Computed values

At the r2SCAN level, Cd5 O1 Te4 [I4̄m2, tetragonal] (at 0.5 gigapascals) shows a hole effective mass (harmonic mean over directions) of 0.739 mₑ. According to PBEsol+DMFT, Ru1 Si1 Zr1 [P4/nmm, tetragonal] has a largest paramagnetic-state d-shell local moment at long times of 0.000 Bohr magnetons, a max. d-shell μ_inst of 1.455 Bohr magnetons and a quasiparticle mass renormalisation of 1.053. According to BEEF-vdW, Al4 Co1 Ir1 Rh1 [Amm2, orthorhombic] has an average DOS within approximately ±0.2 eV of the Fermi level of 0.441 states/eV per atom. At the PBEsol level, S5 Se2 Te1 Zn8 [P3m1, trigonal] (-0.75% equibiaxial strain in (0001)) shows a median optical excitation energy of 5.521 eV, a strain energy Es of 1.302 meV/atom and an average in-plane stress (tensile positive) of -1.089 GPa. According to SevenNet-l3i5 (machine-learned potential), Mn3Cu11 [C2/m] has a lowest zone-center optical phonon frequency (negative if imaginary) of 55.14 1/cm. According to r2SCAN, Ag1 Ir1 O6 Pt2 [R3, rhombohedral] has an atomic volume of 11.8 Å3/atom. According to HSE06, Hg3 S1 Te3 Zn1 [R3m, rhombohedral] has a theoretical Eg^dir of 0.493 eV, a shear modulus (VRH average) of 16.64 GPa, a Young's modulus E in the Hill approximation of 44.43 GPa, an elastic stiffness c11 of 72.91 GPa, an elastic stiffness c12 of 35.68 GPa and an elastic stiffness c13 of 27.29 GPa. At the r2SCAN level, Be2 Mg3 Se4 Te1 [R3m, rhombohedral] shows a formation enthalpy of -1.04 eV per atom. According to HSE06, Ag2 S3 Se1 Sn1 Sr1 [P1, triclinic] (+0.75% [010] uniaxial strain) has an atomic volume of 25.2 Å3/atom. According to r2SCAN+D3(BJ), In3AlN3P [P3m1] has an average DOS within approximately ±0.2 eV of the Fermi level of 0.075 states/eV per atom. According to r2SCAN-L, Ag3 Nb1 Pd1 Pt1 [Pm, monoclinic] (ordered, space group Pm) has a theoretical Eg of 0.00 eV. At the BEEF-vdW level, Ni3 Sn4 [P3̄m1, trigonal] (remark: doubtful: it includes the strain energy of another functional's geometry) shows a formation enthalpy of -0.09 eV per atom. In experiments on Ni3 Sn4 (C2/m), the formation enthalpy is -177.3 kJ/mol. According to PBEsol+SOC, Co1 Fe1 Ni4 [C2/m, monoclinic] has a theoretical Eg of 0.00 eV. According to MACE-MPA-0 (machine-learned potential), Mg2 O4 Pt1 [Cmmm, orthorhombic] has an atomic volume of 11.5 Å3/atom. At the HSE06 level, Cu2 La1 S4 Y1 [I4̄m2, tetragonal] shows an atomic volume of 20.7 Å3/atom. According to r2SCAN, Ir1 Ni2 Ta1 [P4/mmm, tetragonal] (in the TaCoNi₂ lattice) has an average DOS within approximately ±0.2 eV of the Fermi level of 0.221 states/eV per atom, an average Fermi velocity of 3.514 10⁵ m/s, a shear modulus (VRH average) of 178.6 GPa, a Young's modulus E in the Hill approximation of 468.4 GPa, an elastic stiffness c11 of 606.0 GPa and an elastic stiffness c12 of 408.6 GPa. According to LDA, Co1 Ga1 U1 [P6̄2m, hexagonal] has a magnetic moment of 0.27 μB/atom. As measured, it has a saturation moment per atom of 0.2167 μB (spontaneous magnetization). At the SevenNet-l3i5 (machine-learned potential) level, HfNi4Au [F-43m] shows a shear modulus (VRH average) of 60.33 GPa, a Young's modulus E in the Hill approximation of 165.5 GPa, an elastic stiffness c11 of 276.0 GPa, an elastic stiffness c12 of 184.8 GPa, an elastic stiffness c44 of 72.77 GPa and a ν_VRH of 0.372. At the PET-OMat-S (machine-learned potential) level, As1 Ga2 In2 Sb3 [P3m1, trigonal] shows a shear modulus (VRH average) of 19.53 GPa, a Young's modulus E in the Hill approximation of 50.48 GPa, an elastic stiffness c11 of 66.84 GPa, an elastic stiffness c12 of 30.60 GPa, an elastic stiffness c13 of 21.43 GPa and an elastic stiffness c33 of 84.44 GPa. At the HISS level, Nb11 Ti1 [Cmmm, orthorhombic] (-3% [100] uniaxial strain) shows an atomic volume of 17.8 Å3/atom. At the mBEEF level, Ga3 La1 Ni1 [I4mm, tetragonal] (+1.5% [001] uniaxial strain) shows an average DOS within approximately ±0.2 eV of the Fermi level of 0.485 states/eV per atom. At the r2SCAN level, delafossite cuprous aluminate [R3̄m, rhombohedral] shows an atomic volume of 9.9 Å3/atom. In experiments on it, the volume is 10.04 Å³/atom (diffraction). According to HSEsol, H1 La1 O1 [F4̄3m, cubic] has a me* of 0.73 mₑ. At the r2SCAN level, As4 Mg1 Sn2 Zn1 [C2, monoclinic] shows an atomic volume of 26.4 Å3/atom.